Task: estimate the GW (G0W0 from PBE) result for MgGeN2 (R3m) (at 15 GPa).
Answer: calculated minimum vertical band gap 1.948 eV
Experimentally, MgGeN2 (Pna21) has a band gap of 4.28 eV (film, optical transmittance).

Q: What does PBE+U give for Sr2CrFeO5 (Fmm2, #42)?
A: The maximum local spin moment is 4.190 μ_B.

Task: estimate the rVV10 result for 3R-tungsten disulfide (R3m, #160).
Answer: lowest zone-center optical phonon frequency (negative if imaginary) 280.4 cm-1

Task: estimate the DFT-PBEsol result for ordered Sn1.5Ge1.5N4 (P-6, #174) (+1% strain applied along the [1-100] axis).
Answer: strain energy 0.481 meV/atom and uniaxial stress σ (positive in tension) 1.232 GPa

Q: What does PET-OMat-S (machine-learned potential) give for Cd3NiS4 (Amm2)?
A: The G_H is 16.27 GPa, the Young's modulus E in the Hill approximation is 44.33 GPa, the polycrystalline Poisson's ratio ν (Hill average) is 0.362, the longitudinal wave velocity of the polycrystalline aggregate is 4.036 km/s, the transverse sound velocity v_t of the polycrystalline aggregate is 1.877 km/s and the Debye temperature derived from elastic moduli is 219.5 K.

Task: estimate the DFT-PBEsol result for orthorhombic indium monosulfide (Pnnm, #58) (sheared by +3% between the [100] and [001] axes).
Answer: mean nearest-neighbour (NN) spacing 2.516 Å, distance from sulfur to the closest atom in its first coordination shell 2.516 Å and longest S bond length in the first coordination shell 2.577 Å

Q: What does AM05 give for HfWSiPd (Pmmm, #47) (external pressure of 5 GPa)?
A: The calculated electronic band gap is 0.0 eV.

Task: estimate the DFT-PBE result for K2TaNbO6 (Pm, #6).
Answer: electron band mass 0.47 m₀

Task: estimate the r2SCAN+rVV10 result for Ti2CrSi6 (C222, #21).
Answer: calculated electronic band gap 0.0 eV

Task: estimate the RPBE result for LaLuTi2O6 (P4/mmm, #123).
Answer: density of states within about 0.2 eV of the Fermi energy 0.433 states/eV per atom

Q: What does DFT-PBEsol give for Bi2FeAlO6 (R3, #146) (sheared by +4.5% between the [1-100] and [0001] axes) (remark: doubtful)?
A: The directionally averaged hole effective mass (harmonic mean) is 2.885 m₀.

Task: estimate the DFT-r2SCAN result for sodium hexafluoroscandate (Na3ScF6) (Fm-3m, #225).
Answer: enthalpy of formation -3.4 eV/atom

Task: estimate the DFT-PBE result for wurtzite magnesium telluride.
Answer: crystallographic density D_x 3.659 g/cm3, mean nearest-neighbour (NN) spacing 2.817 Å, lattice parameter a 4.607 Å, length of lattice vector c 7.500 Å and average nearest-neighbor distance at the 4-coordinate Mg site 2.818 Å
Measurements on it find a density of 3.85 g/cm³ (wurtzite) and a = 4.54, c = 7.39 Å (wurtzite, 298 K).

Task: estimate the DFT-PBE result for Ta3W2Cr3N4 (P4mm, #99) (external pressure of 2 GPa).
Answer: volume strain ε_V -0.639 %

Q: What does MACE-MPA-0+D3(BJ) (machine-learned potential) give for HfZr2O6 (I4/mmm)?
A: The average volume per atom is 11 Å^3/atom.

Task: estimate the rev-vdW-DF2 result for SnTi2CGe2 (P3m1, #156) (in the unit cell of SnSi2CGe2).
Answer: calculated electronic band gap 0.0 eV